hexagonal potassium antimonide, (0001) surface plane, 5.3 Å film / HSE06@PBE / IP 2.6 eV; vs measured: K3Sb (phase not stated): ionisation energy 2.6 eV (film, photoelectric threshold energy, photoemission threshold)
ordered Hf0.5Zr0.5O2 in P2_1/m, No. 11, (010) surface plane, 5.4 Å film / DFT (PBEsol) / IP 5.2 eV
ZrO2 in P42/nmc, (100) surface, 7.2 Å film / DFT-LDA / IP 6.2 eV
indium fluoride (InF3) in R-3c, No. 167, (11-20) surface plane, 10.8 Å film / r2SCAN+D4 / IP 10.1 eV
gallium niobate (GaNbO4) in C2/m, No. 12, (100) surface plane, 11.9 Å film / DFT (PBEsol) / IP 7.7 eV
rutile SnO2 in P42/mnm, (001) surface, 8.0 Å film / DFT (PBEsol) / IP 6.5 eV; vs measured: SnO2 (rutile, P42/mnm): ionisation energy 8.5 eV
Zn3SO2 in Cmc2_1, No. 36, (110) surface plane, 5.2 Å film / DFT (PBE) / IP 6.3 eV
CuTlSe2 in I-42d, (110) surface, 8.3 Å film / r2SCAN meta-GGA / IP 5.0 eV
alpha-tin monosulfide, (010) surface plane, 6.0 Å film / DFT (PBEsol) (remark: doubtful) / IP 4.9 eV; vs measured: SnS (Pnma): ionisation energy 4.71 eV (single crystal, 300 K, XPS)
zinc-blende aluminum antimonide, (110) surface plane, 17.6 Å film / r2SCAN meta-GGA / IP 5.1 eV; vs measured: ionisation energy 5.22 eV (single crystal, (110) face, 2e+17 carriers per cm³, 300 K, p-type, photoemission threshold)
LiPS3 in C2/m, No. 12, (110) surface plane, 11.3 Å film / vdW-DF2 / IP 6.4 eV
PbK2SiTe4 in C2/m, No. 12, (010) surface plane, 6.3 Å film / WC / IP 3.2 eV
SrH2 in Fm-3m, (111) surface, 10.2 Å film / HSE06@PBE / IP 4.8 eV
WMoTe4 in Cm, sheet, 2 layers / r2SCAN meta-GGA (remark: doubtful) / IP 4.9 eV
wurtzite CdTe in P63mc, (10-10) surface, 4.0 Å film / DFT (PBE) / IP 5.4 eV; vs measured: CdTe (F-43m): ionisation energy 5.9 eV (sum of gap and electron affinity)
Li2ClF in P4/mmm, No. 123, (110) surface plane, 7.2 Å film / DFT (PBE) (remark: doubtful: the cells may differ in a second way, such as a distortion that only some of them made, so their differences needn't come from the stated change) / IP 7.3 eV
KO3Cl, (010) film, about 8 Å thick, with S for the outermost O / DFT (PBEsol) / IP 6.2 eV
GaAl2As2Sb in P3m1, (11-20) surface, 4.1 Å film / DFT (PBEsol) / IP 5.3 eV
zinc-blende gallium arsenide, (110) surface plane, 8.0 Å film / WC / IP 4.9 eV; vs measured: ionisation energy 5.4 eV (single crystal, (110) face, cleaved surface, photoelectric yield spectra)
ordered In0.5Ga0.5N in Cm, No. 8, (010) surface plane, 5.0 Å film / r2SCAN+D3(BJ) / IP 5.5 eV
ordered Ge0.5Si0.5O2 in I4_1md, No. 109, (110) surface plane, 6.5 Å film / DFT (PBE) / IP 8.5 eV
SnSi2Ge3 in I-4m2, No. 119, (100) surface plane, 4.1 Å film, hydrogen-capped / DFT-LDA / IP 4.6 eV
hexagonal lanthanum oxide, (0001) surface plane, 18.6 Å film / r2SCAN+D3(BJ)-ATM / IP 5.7 eV
anatase iridium oxide, (110) surface plane, 5.5 Å film / r2SCAN meta-GGA / IP 5.8 eV